First-principles data

In experiments on YCo4Ga (alloy, P6/mmm), the saturation moment per atom is 0.7167 μB (4 K, magnetisation to 9 T). In experiments on YCo4Ga (alloy, P6/mmm), the ordered moment is 0.7 μB (for Co, 2 K, powder neutron diffraction). DFT (r2SCAN) predicts that YCo4Ga (space group Cmmm) has a largest local moment of 1.87 μ_B, a saturation magnetic polarisation Js of 0.00 T, a magnitude of the spin polarization at the Fermi level of 0.0 % and an energy of the lowest non-ferromagnetic order relative to the ferromagnetic state of -23 meV per magnetic atom.
DFT (r2SCAN) predicts that nickel pyrophosphate (space group P-31m) has a largest local moment of 1.68 μ_B, a saturation magnetic polarisation Js of 0.00 T and an energy of the lowest non-ferromagnetic order relative to the ferromagnetic state of -12 meV per magnetic atom.
Experiment gives NaCrS2 (R-3m) an ordered moment of 2.48 μB (for Cr, powder neutron diffraction). r²SCAN+rVV10 gives O3-type sodium chromium disulfide (remark: the magnetic order is undecided) a largest local moment of 2.81 μ_B, a saturation magnetic polarisation Js of 0.50 T and an energy of the lowest non-ferromagnetic order relative to the ferromagnetic state of -0.2 meV per magnetic atom.
DFT (r2SCAN) gives Na3TiF8 (space group Cmcm) (remark: the magnetic order is undecided) a largest local moment of 0.48 μ_B, a saturation magnetic polarisation Js of 0.00 T and an energy of the lowest non-ferromagnetic order relative to the ferromagnetic state of 0.0 meV per magnetic atom.
DFT (r2SCAN) predicts that Li2Mn2O5 (space group P-1) has a largest local moment of 2.57 μ_B and an energy of the lowest non-ferromagnetic order relative to the ferromagnetic state of -4 meV per magnetic atom.
Experiment gives CeScSi (P-1) an ordered moment of 1.51 μB (for Ce, 1.5 K, neutron powder diffraction). DFT-PBE predicts that CeScSi (space group I4/mmm) has a largest local moment of 0.97 μ_B, a saturation magnetic polarisation Js of 0.27 T, a magnitude of the spin polarization at the Fermi level of 68 % and an energy of the lowest non-ferromagnetic order relative to the ferromagnetic state of 31 meV per magnetic atom.
DFT (r2SCAN) gives SrCm2O4 (space group Cmcm) a largest local moment of 6.28 μ_B, a saturation magnetic polarisation Js of 0.00 T and an energy of the lowest non-ferromagnetic order relative to the ferromagnetic state of -21 meV per magnetic atom.
Measurements on FeVO3 (phase not stated) find a saturation moment per atom of 0.03 μB (4.2 K, at 11 kG, weak net moment, vibrating coil magnetometer). r²SCAN+U predicts that FeVO3 (space group P-1) has a largest local moment of 3.34 μ_B, a saturation magnetic polarisation Js of 0.00 T and an energy of the lowest non-ferromagnetic order relative to the ferromagnetic state of -15 meV per magnetic atom.
DFT (r2SCAN) predicts that hexavanadium tridecaoxide (space group C2/m) (remark: the magnetic order is undecided) has a largest local moment of 0.75 μ_B, a saturation magnetic polarisation Js of 0.22 T, a magnitude of the spin polarization at the Fermi level of 100 % and an energy of the lowest non-ferromagnetic order relative to the ferromagnetic state of 1 meV per magnetic atom.
DFT (r2SCAN) gives Gd3Ag7In2 (space group I4/mmm) a largest local moment of 7.13 μ_B, a saturation magnetic polarisation Js of 0.33 T, a magnitude of the spin polarization at the Fermi level of 3 % and an energy of the lowest non-ferromagnetic order relative to the ferromagnetic state of -12 meV per magnetic atom.
DFT (r2SCAN) gives LaMn3Co9B6 (space group R3m) a largest local moment of 3.20 μ_B, a saturation magnetic polarisation Js of 0.34 T, a magnitude of the spin polarization at the Fermi level of 9 % and an energy of the lowest non-ferromagnetic order relative to the ferromagnetic state of -26 meV per magnetic atom.
r²SCAN+U+rVV10 predicts that MnFe2O2F4 (space group P42/mnm) has a largest local moment of 4.01 μ_B, a saturation magnetic polarisation Js of 0.00 T and an energy of the lowest non-ferromagnetic order relative to the ferromagnetic state of -156 meV per magnetic atom.